First-principles data

crystal  symmetry  case  method  remark  result  experiment
tetragonal Cs12Ag2S5  #139  -  r²SCAN  -  theoretical density 3.85 g/cm³; E_compound − E_competing phases 37 meV per atom; atomisation energy per atom 2.44 eV atom⁻¹  -
monoclinic Hf6Ge  #12  -  r²SCAN  -  average volume per atom 21.1 Å3/atom  -
orthorhombic ZrWB4  #65  -  r²SCAN  -  ΔHf -0.58 eV atom⁻¹  -
monoclinic ScSnSbS5  #11  -  r2SCAN+rVV10  -  theoretical density 3.93 g/cm³; E_compound − E_competing phases 31 meV per atom; atomisation energy per atom 4.19 eV atom⁻¹  -
(0001) χ-WCo3 surface  -  -  r²SCAN  -  work function φ 5.04 eV  -
NiGa2Sb3  P21  -  r2SCAN+rVV10  -  magnetic moment 0.00 μB/atom  -
cubic VRe2Mn  #225  -  r²SCAN  -  modulus of rigidity 104 GPa; Young's modulus 276 GPa  -
monoclinic Ba3Sb2P4  #14  -  r²SCAN  -  ΔHf -0.90 eV atom⁻¹  -
hexagonal Ni3Rh5  #187  -  r²SCAN  -  theoretical density 11.13 g/cm³; E_compound − E_competing phases 64 meV per atom; atomisation energy per atom 5.08 eV atom⁻¹; N(EF) 1.31 per eV per atom  -
Sn2Sb2Te5  P-3m1  -  r2SCAN+rVV10  without spin-orbit coupling  calculated band-gap energy 0.26 eV  -
3R-CuAlO2  -  -  HSE  -  HSE06 bulk modulus 183 GPa; shear modulus calculated with the HSE06 hybrid functional 83 GPa; HSE06 Young's modulus 216 GPa  bulk modulus 200 GPa (high-pressure X-ray diffraction)
triclinic IrO(AsO4)  #2  -  r2SCAN+rVV10  -  calculated band-gap energy 0.24 eV  -
triclinic Na4WSe4S  #2  -  r²SCAN  -  ΔHf -0.95 eV atom⁻¹  -
trigonal CoRu3  #164  -  r²SCAN  -  bulk modulus B 297 GPa  -
Cu2InGaS4  I-42m  -  AFQMC on cohesion (with the RPA's size correction)  -  atomisation energy per atom calculated with AFQMC 3.83 eV atom⁻¹; fraction of the cohesive energy due to electron correlation 45 %  -
MnZn2  Fd-3m  (111) surface  r²SCAN  -  surface formation energy 1.27 J m⁻²  -
monoclinic BaGa5Si3  #12  -  r²SCAN  -  magnetic moment 0.00 μB/atom  -
(1 1 0) monoclinic In2Cr2O7 surface  #9  -  r²SCAN  may be polar  surface formation energy 1.01 J m⁻²  -
triclinic Bi2NiSiS6  #2  -  r2SCAN+rVV10  -  largest site-resolved magnetic moment 1.40 μB; μ_0M_s 0.00 T; FM stabilisation energy against the most favourable competing order -34 meV per magnetic atom  -
LaCoSn  P63/mmc  -  r²SCAN  -  magnetic moment 0.00 μB/atom  -
triclinic CuCoAsO5  #2  -  r2SCAN+U+rVV10  -  largest site-resolved magnetic moment 0.67 μB; μ_0M_s 0.00 T; FM stabilisation energy against the most favourable competing order -19 meV per magnetic atom  -
TiNbMn3Al  P63mc  -  r²SCAN  -  modulus of rigidity 88 GPa; Young's modulus 201 GPa  -
BiRh3S6  C2/m  -  r2SCAN+rVV10  -  average volume per atom 18.3 Å3/atom  -
monoclinic HfMnZn2  #11  nonmagnetic calculation  r²SCAN  -  theoretical density 10.29 g/cm³; atomisation energy per atom 3.24 eV atom⁻¹; N(EF) 0.541 per eV per atom  -
ZnGa(CN2)N  P2221  -  r2SCAN+rVV10  -  ΔHf -0.27 eV atom⁻¹  -
tetragonal WFe3C  #123  -  r²SCAN  -  modulus of rigidity 117 GPa; Young's modulus 302 GPa  -
Co2TiSi  Fm-3m  (110) surface  r²SCAN  -  surface formation energy 2.42 J m⁻²  -
Pt2ScInTe5  P-1  -  r2SCAN+rVV10  -  average volume per atom 26.8 Å3/atom  -
monoclinic FeGaO3  #12  -  r2SCAN+U  -  stabilisation energy of spiral magnetic order with respect to the lowest-energy collinear order 8.4 meV per magnetic atom; magnitude of the spin-spiral wave vector q 300 ° per nm; spin-spiral period 12 Å; deviation from collinearity of the nearest mutually rotated spins in the spin spiral 88 °  -
monoclinic BaTi2Se5  #8  -  r²SCAN  -  theoretical density 5.17 g/cm³; atomisation energy per atom 4.56 eV atom⁻¹; N(EF) 0.036 per eV per atom  -
tetragonal FeRhAl2  #123  -  r²SCAN  -  magnetic moment 0.00 μB/atom  -
orthorhombic V9Fe4B2  #65  -  r²SCAN  -  magnetic moment 0.00 μB/atom  -